Computed values

r2SCAN predicts that RbSb2F7 (space group C2/m) has a volume per atom of 17.7 Å^3/atom. In the lab, RbSb2F7 (P21/c) shows a volume of 18.00 Å³/atom (diffraction).